crystal, space group, case, functional, remark, result, measured
2H-tungsten diselenide, -, "neutral W-site vacancy, supercell of 24 atoms", DFT-HSE06, "doubtful: the moment doesn't fit the electron count, so bands are partly filled on this k-mesh", theoretical energy of the lowest unoccupied state relative to the highest occupied state 0.000 eV; M_tot per cell 1.5 μB; largest on-site spin moment 0.135 μB, -
C2Hf3N, I4/mmm, "(001) slab, 20.6 Å thin film", LDA (VWN), doubtful: it includes the strain energy of another functional's geometry, γ_surf 2.15 J/m², -
Ge3LaRh, I4mm, -, LDA+SOC, -, density of states within about 0.2 eV of the Fermi energy 0.336 states/eV per atom, -
β-silicon nitride, P6_3/m, "(0001) slab, 7.3 Å thin film", DFT-HSE06, -, VBM depth below vacuum 6.62 eV, -
B3AlP2As2, Cm, "(010) surface, 5.1 Å film", DFT-PBEsol, -, γ_surf 1.10 J/m², -
Al2CuTi, P4/mmm, -, DFT-PBEsol, -, formation energy per atom -0.34 eV/atom, -
TiNbCu2, P2/m, "(100) surface, 9.6 Å film", DFT (LDA), -, density of states within about 0.2 eV of the Fermi energy 1.103 states/eV per atom, -
CdH2O2, P-3m1, -, DFT-PBEsol, -, theoretical band-gap energy 1.52 eV, "CdH2O2 (P-3m1): band gap = 4.45 eV (nanostructure, 40 nm, optical absorption)"
ordered W0.5Mo0.5Ge0.5Si1.5, P4mm, -, DFT-PBEsol, -, density of states within about 0.4 eV of the Fermi energy 0.151 states/eV per atom, -
ordered LiAl0.25Ga0.75O2, C2, -, DFT-PBEsol, -, mixing energy relative to LiAlO2 and LiGaO2 in the P41212 structure 2.745 meV atom⁻¹, -
barium yttrium tantalate (Ba2YTaO6), Fm-3m, "(110) slab, 11.9 Å thin film", DFT-PBEsol, -, VBM depth below vacuum 5.27 eV, -
ordered MgS0.5Se0.5, P3m1, "(11-20) slab, 8.3 Å thin film", r2SCAN+D3(BJ), -, E_vac − E_CBM 3.01 eV, -